Simulation summary

Calculations on BaAu2Ga2 in I4/mmm, tetragonal with DFT (r2SCAN) yield an a of 4.578 Å, a c of 11.07 Å, a calculated density of 9.599 g/cm3, a mean nearest-neighbor separation of 2.814 Å, a min. Ga–1NN distance of 2.629 Å and a maximum first-shell bond length around gallium of 2.629 Å.
With r2SCAN+SOC, we obtain for BaMgPd2Zn2 in P-3m1, trigonal (under biaxial strain of -0.5% in the (11-20) plane) a calculated VBM–CBM gap of 0.00 eV.
Calculations on Ge5Si2C in P3m1, trigonal (+1.5% uniaxial deformation along [11-20], cell otherwise fixed) with DFT (PBEsol) yield a lowest zone-centre optic mode frequency (negative when imaginary) of 57.54 cm^-1.
With HISS, we obtain for CuAl in Pm-3m, cubic a density of states N(E) averaged over approximately E_F ± 0.2 eV of 0.280 states/eV per atom and a mean magnitude of the group velocity on the Fermi surface of 9.107 10⁵ m/s.
With hybrid DFT (HSE06), we obtain for In4N3As in Pmm2 a density of states N(E) averaged over approximately E_F ± 0.2 eV of 0.071 states/eV per atom.
Experiment gives TiIr3 (Pm-3m) a volume of 14.21 Å³/atom (diffraction). Calculations on L12 TiIr3 in Pm-3m, cubic with DFT (PBEsol) yield a volume per atom of 14.1 Å³ per atom.
With HLE17, we obtain for CdSbO2F in P21/m, monoclinic a conduction-band effective mass of 1.19 m_0.
Calculations on Sr2ZrSnO6 in C2/m, monoclinic with MACE-MPA-0 (machine-learned potential) yield a lowest zone-centre optic mode frequency (negative when imaginary) of 74.76 cm^-1.
With PET-OMat-S+D3(BJ) (machine-learned potential), we obtain for Cu2ZnTiS2Se2 in Fmm2 a lowest zone-centre optic mode frequency (negative when imaginary) of 52.77 cm^-1.
With DFT (PBEsol), we obtain for YSc2AlInN5 in Cm, monoclinic a K_0 of 189 GPa.
Experiment gives unstrained MoIr (Pmma) a volume of 14.64 Å³/atom (diffraction). With DFT (r2SCAN), we obtain for B19 MoIr in Pmma (-2% uniaxial strain along [001]) a volume per atom of 14.6 Å³ per atom.
With PET-OMat-S (machine-learned potential), we obtain for Cd3Hg2Zn2S7 in R3m, rhombohedral a G_H of 19.44 GPa, an E_Hill of 52.12 GPa, an elastic stiffness coefficient c11 of 82.76 GPa, an elastic stiffness coefficient c12 of 39.24 GPa, an elastic stiffness coefficient c13 of 36.99 GPa and an elastic stiffness coefficient c33 of 99.82 GPa.
Calculations on MgCN2 in R-3m (+1% biaxial strain in the (11-20) plane) with DFT (PBEsol) (remark: without LO-TO splitting) yield a maximum zone-center phonon frequency (no LO-TO splitting) of 2137 cm^-1.
With vdW-DF-C09, we obtain for Sr2LaFe2RuO9 in P-3m1 (remark: doubtful: it includes the strain energy of another functional's geometry) a heat of formation of -2.51 eV per atom.
With DFT (PBEsol), we obtain for CaF2-type nickel disilicide (under biaxial strain of -2.25% in the (110) plane) a lowest zone-centre optic mode frequency (negative when imaginary) of 300.8 cm^-1, an electron-phonon coupling constant λ of 0.271 and an electron mean free path (EMFP) at 300 K of 13.97 nm.
With DFT (PBEsol), we obtain for BAl4As4Sb in I-4m2 (+1.5% shear strain between [100] and [001]) (remark: without LO-TO splitting) a maximum zone-center phonon frequency (no LO-TO splitting) of 552 cm^-1.
With r2SCAN+D3(BJ), we obtain for Na2PtI6 in R-3, rhombohedral (uniaxial strain ∥ [11-20]: -3%) (remark: without LO-TO splitting) a maximum zone-center phonon frequency (no LO-TO splitting) of 179 cm^-1.
Calculations on HgGaBr4 in P-1 with HSE06+D3(BJ) yield a calculated minimum direct energy gap of 3.598 eV.
Calculations on Mo2Cr3Fe in R-3m, rhombohedral (at 8 GPa) with DFT (PBEsol) (remark: without LO-TO splitting) yield a maximum zone-center phonon frequency (no LO-TO splitting) of 415 cm^-1.
Calculations on Mo2PtNi in Pmmm, orthorhombic with r2SCAN+rVV10 yield a density of states N(E) averaged over approximately E_F ± 0.2 eV of 0.812 states/eV per atom and a mean magnitude of the group velocity on the Fermi surface of 3.685 10⁵ m/s.
With DFT (r2SCAN), we obtain for MgY2ScAs in P4/mmm, tetragonal a calculated density of 3.568 g/cm3, a mean nearest-neighbor separation of 2.843 Å, an a of 5.447 Å, a c of 5.052 Å and an average distance from the As site to its 6 nearest neighbors of 2.657 Å.
With RPA@PBEsol, we obtain for NiPtAu2 in P2/m, monoclinic (remark: doubtful: it includes the strain energy of another functional's geometry) a PtAu–NiAu mixing energy (R-3m endmembers as reference) of -7.947 meV/atom.
With DFT (r2SCAN), we obtain for Pt3Au2 in R-3m, rhombohedral (+4.5% [11-20]/[0001] shear strain) (remark: without LO-TO splitting) a maximum zone-center phonon frequency (no LO-TO splitting) of 168 cm^-1.
Calculations on Rh2PdSn in I4/mmm with PET-MAD-S 1.6 (machine-learned potential) yield a volume per atom of 15.4 Å³ per atom.
With hybrid DFT (HSE06), we obtain for ScTaO2 in R3m (remark: doubtful: it includes the strain energy of another functional's geometry) a heat of formation of -2.01 eV per atom.
Calculations on Rb2Ag2SeTe in P-6m2, hexagonal with HISS yield a calculated VBM–CBM gap of 1.05 eV.
Calculations on SrPdZn2 in R3m with DFT (r2SCAN) yield an electron-phonon resistivity at 300 K of 18.2 uOhm cm.
With hybrid DFT (HSE06), we obtain for ordered ZrS1.75Te0.25 in R3m, rhombohedral (constrained to the Sn4S7Te lattice) a calculated minimum direct energy gap of 0.760 eV.
With DFT (PBEsol), we obtain for Ba4BiAs3O10 in P1, triclinic a K_0 of 47 GPa.
With rVV10, we obtain for CaPb2Br5Cl in Cm, monoclinic a K_0 of 23 GPa.
With DFT (PBEsol), we obtain for SrAu2GeSn in Imm2, orthorhombic (remark: without LO-TO splitting) a maximum zone-center phonon frequency (no LO-TO splitting) of 222 cm^-1.
With PBEsol+SOC, we obtain for Ta2W2Co in I4/mmm, tetragonal (remark: not the ground state) a density of states N(E) averaged over approximately E_F ± 0.2 eV of 0.842 states/eV per atom, a largest atomic spin magnetic moment of 1.155 μ_B and a maximum on-site orbital magnetic moment (absolute value) of 0.111 μ_B.